Ga4BP5 [R3m] by PBEsol => E_f -0.26 eV atom⁻¹
BaPdGe2 [R-3m] by PET-OMAD-S (machine-learned potential) => E_f -0.66 eV atom⁻¹
BiInS3 [Pnma] by WC (remark: doubtful: it includes the strain energy of another functional's geometry) => E_f -0.48 eV atom⁻¹
LiAg3Pb4Te4F4 [I-42m] by r2SCAN => E_f -1.21 eV atom⁻¹
AgCuAl2S4 [I-42m] by r2SCAN+D3(BJ)-ATM => E_f -0.95 eV atom⁻¹
NbSeTe [R3m], two-dimensional (2D) nanosheet, layer number N = 1 by PET-OMAD-S (machine-learned potential) (remark: doubtful: it includes the strain energy of another functional's geometry) => E_f -0.63 eV atom⁻¹
MgLa2 [Cmcm] by r2SCAN => E_f -0.08 eV atom⁻¹
In6GaBi [P4/mmm] by MACE-MPA-0 (machine-learned potential) => E_f 0.02 eV atom⁻¹
HfZr2S6 [P-31m] by LDA (remark: doubtful: it includes the strain energy of another functional's geometry) => E_f -1.69 eV atom⁻¹
CoTeI [C2/m] by rVV10 => E_f -0.27 eV atom⁻¹
Ru2AlP [Cmcm] by SOGGA (remark: doubtful: it includes the strain energy of another functional's geometry) => E_f -0.64 eV atom⁻¹
pyrite-type rhodium(IV) oxide by HSE06 (remark: doubtful: it includes the strain energy of another functional's geometry) => E_f -0.63 eV atom⁻¹; vs measured: RhO2 (P42/mnm): formation enthalpy = -244.9 kJ/mol (powder, 298.15 K, solid-state EMF cell)